| Formula | Space group | Case | Functional | Remark | Result | expt. |
|---|---|---|---|---|---|---|
| orthorhombic Mo2CoP | Amm2 | - | PBEsol | - | density of states within about 0.2 eV of the Fermi energy 0.323 states/eV per atom; Fermi-surface average of vF 2.627 10⁵ m/s; Voigt–Reuss–Hill shear modulus 82.23 GPa; Hill-averaged Young's modulus 224.1 GPa; unscreened plasma energy averaged over polarisation directions 2.199 eV; product of resistivity and electron mean free path, averaged over directions 36.53 10⁻¹⁶ Ω m² | - |
| MoOBr2Cl2 | P1 | - | SevenNet-0+D3(BJ) (machine-learned potential) | doubtful | highest phonon frequency at q = 0 for the cell used in the calculation 771.7 cm⁻¹; mixing enthalpy with respect to I4 MoOCl4 and I4 MoOBr4 -2.937 meV per atom | - |
| SrNiRuGe2 | I-4m2 | - | PBEsol | without LO-TO splitting | top zone-centre optical mode 286 cm⁻¹ | - |
| hexagonal Hf2TiN | P63/mmc | - | MACE-MPA-0 (machine-learned potential) | - | Voigt–Reuss–Hill shear modulus 81.10 GPa; Hill-averaged Young's modulus 209.8 GPa; elastic tensor component C11 295.9 GPa; elastic tensor component C12 110.0 GPa; elastic tensor component C13 97.98 GPa; elastic tensor component C33 319.3 GPa | - |
| GaB4As3PSb | P1 | -2.4% uniaxial strain along [100], other dimensions held | SevenNet-l3i5 (machine-learned potential) | - | E(ε) − E(0) 4.967 meV per atom; applied uniaxial stress (σ > 0 for tension) -4.370 GPa | - |
| Ba3Sn2O7 | Cmmm | - | r2SCAN | - | cell volume per atom 15.7 A^3/atom | - |
| rhombohedral BaGa | R-3m | -3% uniaxial strain parallel to [11-20] | PBEsol | - | E(ε) − E(0) 4.332 meV per atom; applied uniaxial stress (σ > 0 for tension) -1.492 GPa | - |
| triclinic AlPOTeSe2 | P1 | - | LDA | - | average high-frequency dielectric constant 6.305; isotropically averaged refractive index n(λ → ∞) 2.511 | - |
| monoclinic Ba4S3O | C2/m | at the lattice parameters of Ra4S3O | DD-PBE0 | - | calculated lowest direct band-gap energy E_dir 3.812 eV | - |
| monoclinic K2LuGaO4 | P2/m | - | MVS | - | CBM effective mass 0.36 m_0 | - |
| monoclinic Ca2CdIBr5 | Cm | -1.2% uniaxial strain parallel to [010] | rVV10 | - | lowest Γ-point phonon frequency excluding acoustic modes (imaginary reported as negative) 30.86 cm⁻¹ | - |
| monoclinic gallium dibromide | C2/m | - | LDA | doubtful: it relaxed to a cell whose proportions differ from the given one's by over 8%; without LO-TO splitting | top zone-centre optical mode 313 cm⁻¹ | - |
| monoclinic Ti3Co6Ni2Pt | C2/m | - | r2SCAN | doubtful | formation enthalpy -0.35 eV/atom | - |
| M'-type lutetium tantalate | - | - | r2SCAN | - | volumetric mass density 9.720 g/cm³; average nearest-neighbor distance ⟨dNN⟩ 1.972 angstrom; lattice constant a 5.068 angstrom; cell length b 5.422 angstrom; cell parameter along the c axis 5.251 angstrom; conventional-cell β 96.14 deg | a = 5.237, b = 5.424, c = 5.058 Å (M'-type fergusonite, P2/a, ceramic, P2/a setting, powder XRD, on the paper's own axes); LuTaO4 (phase not stated): density 9.75 g/cm³ |
| cubic Zr3TiC | Pm-3m | - | HSEsol+SOC | without LO-TO splitting | top zone-centre optical mode 553 cm⁻¹ | - |
| orthorhombic Mg2Pt3Zn3 | Amm2 | - | PET-MAD-S 1.6 (machine-learned potential) | - | formation enthalpy -0.68 eV/atom | - |
| trigonal NbSnSeTe3 | P3m1 | - | optB88-vdW | doubtful: it includes the strain energy of another functional's geometry | formation enthalpy -0.25 eV/atom | - |
| tetragonal Ag4TiS4 | I-42m | - | mBJ | - | calculated Eg 1.75 eV | - |
| trigonal ordered Ga0.75Al0.25As0.25Sb0.75 | P3m1 | - | HSE12s | - | elastic-constant Debye temperature TD 292.4 K | - |
| tetragonal Mg2AuGaSe4 | I-42m | pressure: 6 GPa | r2SCAN | - | cell volume per atom 23.2 A^3/atom | - |
| Mg2LaAs2 | P-3m1 | - | PBEsol+SOC | - | density of states within about 0.2 eV of the Fermi energy 0.384 states/eV per atom | - |
| rutile tin dioxide | - | +1.5% biaxial strain parallel to (100), zero out-of-plane strain | GW (G₀W₀@PBEsol) | - | calculated Eg 2.06 eV | SnO2 (P42/mnm): band gap 3.6 eV (n-type) |
| orthorhombic PbSn3SeS3 | Amm2 | - | SOGGA11 | - | highest phonon frequency at q = 0 for the cell used in the calculation 225.6 cm⁻¹ | - |
| IrAg7 | Fm-3m | - | r2SCAN+SOC | - | density of states within about 0.2 eV of the Fermi energy 0.403 states/eV per atom | - |